Calculated properties

Gd2S3-type yttrium sesquioxide, -3% uniaxial strain along [010] by DFT-r2SCAN → volume per atom 13 Å3/atom; vs observed: unstrained Y2O3 (Ia-3): volume 14.87 Å³/atom (diffraction)
Hf2VSe6 in P-31m, No. 162 by r2SCAN+rVV10 → volume per atom 24 Å3/atom
Co2Ca2N3 in C2/m, No. 12, at 5 GPa by PET-OMat-S (machine-learned potential) → volume per atom 12 Å3/atom
CdZnO2 in P3m1, +0.5% uniaxial strain along [1-100] by DFT-PBEsol → volume per atom 14 Å3/atom
Bi2AsSeCl in I-4m2, No. 119, at 0.5 GPa by DFT-PBEsol → volume per atom 27 Å3/atom
β-chromium heminitride in P-31m, No. 162, -2.4% uniaxial strain along [0001] by CHGNet 0.3.0 (machine-learned potential) → volume per atom 10 Å3/atom; vs observed: unstrained Cr2N (P-31m): volume 9.97 Å³/atom (diffraction)
RhThAs in F-43m, No. 216 by TM → volume per atom 22 Å3/atom
SnSi5 in P-3m1, No. 164 by PET-OMat-S (machine-learned potential) → volume per atom 22 Å3/atom
wurtzite indium monoantimonide in P6_3mc, No. 186 by DFT (LDA) → volume per atom 34 Å3/atom; vs observed: InSb (F-43m): volume 33.85 Å³/atom (diffraction)
neodymium copper oxide in I4/mmm, No. 139 by DFT-r2SCAN → volume per atom 13 Å3/atom; vs observed: volume 13.53 Å³/atom (diffraction)
Ni2UP2O10 in P-1, No. 2 by PET-OMat-S (machine-learned potential) → volume per atom 13 Å3/atom
CuCoNb2 in I4/mmm, No. 139, -3% uniaxial strain along [110] by r2SCAN+rVV10 → volume per atom 14 Å3/atom
PdTa4 in I4/m, No. 87, at 7.5 GPa by EAM (force field) → volume per atom 17 Å3/atom
Mn3CrMo4 in P4/mmm, No. 123 by DFT-PBEsol (remark: doubtful) → volume per atom 13 Å3/atom
AlCo5 in P-62m, No. 189 by SOGGA11 → volume per atom 12 Å3/atom
BiLu5Se4 in Immm, No. 71 by DFT-PBEsol → volume per atom 23 Å3/atom
RuCrV6 in Cmmm, No. 65, at 5 GPa by SevenNet-l3i5 (machine-learned potential) → volume per atom 13 Å3/atom
MoCa2SrN4 in Pmn2_1, No. 31, at 8 GPa by PET-MAD-S 1.6 (machine-learned potential) → volume per atom 14 Å3/atom
W5Ta4 in P-3m1, No. 164 by optB88-vdW → volume per atom 17 Å3/atom
ordered Mg0.5Hg0.5Se in P-6m2, No. 187 by DFT (LDA) → volume per atom 26 Å3/atom
GaMnHf in I4mm, No. 107 by DFT-PBEsol → volume per atom 15 Å3/atom
IrCo2Cu2Al5 in C2/m by DFT-PBEsol → volume per atom 13 Å3/atom
Sr3C in Cmme by HISS → volume per atom 38 Å3/atom
germanium disulphide in I-42d, No. 122, +2% biaxial strain in the (100) plane by DFT-PBEsol → volume per atom 24 Å3/atom; vs observed: unstrained GeS2 (I-42d): volume 22.88 Å³/atom (diffraction)
Rh2ScLaTe2 in P-4m2, No. 115 by PET-OMat-S (machine-learned potential) → volume per atom 23 Å3/atom
IrBaK2O4 in I-4m2, No. 119 by MACE-MPA-0 (machine-learned potential) → volume per atom 18 Å3/atom
Pd3Cu5Ru in Imm2, No. 44 by DFT-PBEsol → volume per atom 13 Å3/atom
Pb7Lu3 in Cmmm, No. 65 by DFT-r2SCAN → volume per atom 28 Å3/atom
Pt3Pd9Hf2Sc2 in C2/m, No. 12 by DFT-r2SCAN → volume per atom 16 Å3/atom
Ir3Sc4 in R-3m, No. 166 by SOGGA11 → volume per atom 19 Å3/atom
AgPt7 in Fm-3m, No. 225 by r2SCAN+rVV10 → volume per atom 15 Å3/atom
Fe2CrCSn in P4/mmm, +2% biaxial strain in the (001) plane by DFT-PBEsol → volume per atom 12 Å3/atom